formula, symmetry, system, functional, remark, result, experiment
SrFe₂O(BO₃)₂, "R3̄, rhombohedral", -, r2SCAN meta-GGA, -, magnetic moment per atom 0.00 μB/atom, -
Mn₂Fe₈C, "Pmma, orthorhombic", -, r2SCAN meta-GGA, -, magnetic moment per atom 2.43 μB/atom, -
CrTa₂O₆, "Immm, orthorhombic", -, DFT (PBE), -, maximum atomic magnetic moment μ_max 3.00 Bohr magnetons; spontaneous magnetization 0.00 T; FM stabilisation energy against the most favourable competing order -12 meV per magnetic atom, -
Na₃Co₂O₅, "C2/m, monoclinic", -, r2SCAN+U, -, calculated band gap Eg 1.16 eV, -
EuTiF6, Fm-3m, -, r2SCAN meta-GGA, -, volumetric mass density 3.39 g cm⁻³; ΔE vs. competing phases 6 meV atom⁻¹; atomization energy per atom 5.41 eV/atom, -
SrCu₃, "R3̄m, rhombohedral", no spin, r2SCAN meta-GGA, -, volume 19.8 A^3/atom, -
K7Ni2O8, P1, -, r2SCAN meta-GGA, the magnetic order is undecided, magnetic moment per atom 0.00 μB/atom, -
AlCrO₃, "R32, rhombohedral", element: Cr, PBEsol+U+V (U and V by linear response), -, maximum local magnetic moment (PBEsol+U+V) 2.46 Bohr magnetons, -
NiSnSb₂, "Immm, orthorhombic", -, r2SCAN meta-GGA, -, volume 23.9 A^3/atom, -
NiMo₂O₆, "Pbcn, orthorhombic", -, r2SCAN+U, -, volumetric mass density 5.87 g cm⁻³; ΔE vs. competing phases 62 meV atom⁻¹; Fermi-level density of states 0.08 per eV per atom, -
BaTa₂Se₄, "P6̄m2, hexagonal", -, r2SCAN+rVV10, -, magnetic moment per atom 0.00 μB/atom, -
ThUTe₂, "P4/mmm, tetragonal", -, DFT (PBE), -, volume 27.6 A^3/atom, -
Zn₂TiSe₄, "I4̄2m, tetragonal", -, HSE06+D3, -, calculated min. direct gap 3.11 eV; volumetric mass density 4.84 g cm⁻³; ΔE vs. competing phases 195 meV atom⁻¹, -
Na2Li4Si2O7, C2, -, r2SCAN meta-GGA, -, volumetric mass density 2.44 g cm⁻³; ΔE vs. competing phases 85 meV atom⁻¹; atomization energy per atom 4.99 eV/atom, -
wurtz-stannite copper zinc silicon sulfide, -, -, r2SCAN meta-GGA, -, magnetic moment per atom 0.00 μB/atom, -
Sc₆Ni₁₆P₇, "Fm3̄m, cubic", -, r2SCAN meta-GGA, -, volumetric mass density 6.74 g cm⁻³; ΔE vs. competing phases 67 meV atom⁻¹; atomization energy per atom 5.03 eV/atom; Fermi-level density of states 0.47 per eV per atom, -
GdAlBr, P-3m1, -, r2SCAN+rVV10, -, maximum atomic magnetic moment μ_max 7.12 Bohr magnetons; spontaneous magnetization 0.00 T; absolute value of the spin polarization at EF 0.0 %; FM stabilisation energy against the most favourable competing order -4 meV per magnetic atom, -
dithallium telluride, "P3̄m1, trigonal", -, r2SCAN+rVV10, -, bulk modulus B0 23 GPa, -
CsCl₅, "I4/mmm, tetragonal", -, DD-r2SCANH with spin-orbit coupling, -, calculated band gap Eg 3.77 eV, -
phosphorus, "I4/mmm, tetragonal", -, optB86b-vdW, -, magnetic moment per atom 0.00 μB/atom, -
Na3RuO4, C2/m, -, HSE06 hybrid DFT, -, calculated min. direct gap 2.71 eV, -
CaAl2Si2-type BaMg₂As₂, "P3̄m1, trigonal", -, Slack's formula on r2SCAN+rVV10's elastic constants, -, κ_lat at 300 K from Slack's equation 15.7 W m⁻¹ K⁻¹, -
Gd2Th5O13, P1, -, r2SCAN meta-GGA, -, volume 15.2 A^3/atom, -
NaCuZrS3, Cmcm, -, r2SCAN meta-GGA, -, volumetric mass density 3.87 g cm⁻³; atomization energy per atom 4.67 eV/atom, -
defect chalcopyrite cadmium thioaluminate, "I4̄, tetragonal", -, r2SCANh, -, volume 22.7 A^3/atom, volume 22.82 Å³/atom (diffraction)
Ca₅Lu₃As₆, "R3, rhombohedral", -, r2SCAN meta-GGA, -, calculated band gap Eg 0.00 eV, -
Mn₂Ni₄InSn, "P4/mmm, tetragonal", -, r2SCAN meta-GGA, -, formation energy from the elements -0.23 eV/atom, -
MnNiAs, "P6̄2m, hexagonal", -, r2SCAN meta-GGA, -, bulk modulus B0 118 GPa, -
TlLuO₂, "R3̄m, rhombohedral", -, r2SCAN+rVV10, -, formation energy from the elements -2.66 eV/atom, -
CsCl-type PdIn, -, -, r2SCAN meta-GGA, -, volumetric mass density 10.54 g cm⁻³; ΔE vs. competing phases 6 meV atom⁻¹; atomization energy per atom 3.82 eV/atom; Fermi-level density of states 0.31 per eV per atom, -
Ba₂NiH₆, "Cmce, orthorhombic", -, DD-r2SCANH with spin-orbit coupling, -, calculated band gap Eg 2.77 eV, -
Tl2SnCl6, Fm-3m, -, r2SCAN+rVV10, -, shear modulus G 12 GPa; Young's modulus E 30 GPa, -